Ag1 In2 Na1 O4 [P6₃/mmc] was studied in DFT (r2SCAN) (remark: without LO-TO splitting), where its highest-frequency Γ mode without LO–TO splitting equals 646 cm^-1.

Ti2PoO6 [P-1] was studied in hybrid DFT (HSE06) (remark: without LO-TO splitting), where its highest-frequency Γ mode without LO–TO splitting equals 828 cm^-1.

In experiments on Ba2MgMoO6 (Fm-3m), the highest zone-centre phonon is 779 cm⁻¹ (powder, Raman). Within r2SCAN+U, double perovskite Ba₂MgMoO₆ (remark: without LO-TO splitting) is found to have a highest-frequency Γ mode without LO–TO splitting of 781 cm^-1.

Within r2SCAN+U, BiRuO4 [P21/c] (remark: without LO-TO splitting) is found to have a highest-frequency Γ mode without LO–TO splitting of 753 cm^-1.

Within DFT (r2SCAN), SrSnSe2 [R-3m] (remark: without LO-TO splitting) is found to have a highest-frequency Γ mode without LO–TO splitting of 149 cm^-1.

Br6 Ge1 Na2 Sn1 [R3] was studied in r2SCAN+rVV10 (remark: without LO-TO splitting), where its highest-frequency Γ mode without LO–TO splitting equals 201 cm^-1.

Measurements on SiO2 (rutile (stishovite), P42/mnm) find a highest zone-centre phonon of 967 cm⁻¹ (Raman scattering). Within DFT (r2SCAN), SiO2 [I-43m] (remark: without LO-TO splitting) is found to have a highest-frequency Γ mode without LO–TO splitting of 1209 cm^-1.

BaLa2O4 [Fd-3m] was studied in DFT (r2SCAN) (remark: without LO-TO splitting), where its highest-frequency Γ mode without LO–TO splitting equals 488 cm^-1.

Within r2SCANh, Hg2Ta2O7 [Fd-3m] (remark: without LO-TO splitting) is found to have a highest-frequency Γ mode without LO–TO splitting of 920 cm^-1.

In the lab, AlN (F-43m) shows a highest zone-centre phonon of 646 cm⁻¹ (film, infrared spectroscopic ellipsometry). Within DFT (r2SCAN), cubic aluminum nitride [F4̄3m] (remark: without LO-TO splitting) is found to have a highest-frequency Γ mode without LO–TO splitting of 665 cm^-1.

GeSiO4 [I-4] was studied in DFT (r2SCAN) (remark: without LO-TO splitting), where its highest-frequency Γ mode without LO–TO splitting equals 1030 cm^-1.

Within hybrid DFT (HSE06), Mo1 O12 Sr2 Ta2 Ti1 [P3] (remark: without LO-TO splitting) is found to have a highest-frequency Γ mode without LO–TO splitting of 847 cm^-1.